Simulation summary

[a Pourbaix diagram (r2SCAN+rVV10, with tabulated energies of ions and oxides)] CsAu3Te2 [P-3m1]: maximum fraction of atoms other than O and H dissolved or released as gas at pH 1 between −0.7 and 0.7 V = 50 %, Pilling–Bedworth ratio for the O-containing solids formed at the material's least stable point from −0.7 to 0.7 V at pH 1 = 0.0, max. ΔG_pbx (pH 1, −0.7 to 0.7 V) = 0.70 eV atom⁻¹
[a Pourbaix diagram (r2SCAN+rVV10, with tabulated energies of ions and oxides)] α-As2Te3: maximum fraction of atoms other than O and H dissolved or released as gas at pH 1 between −0.7 and 0.7 V = 100 %, Pilling–Bedworth ratio for the O-containing solids formed at the material's least stable point from −0.7 to 0.7 V at pH 1 = 0.0, max. ΔG_pbx (pH 1, −0.7 to 0.7 V) = 1.35 eV atom⁻¹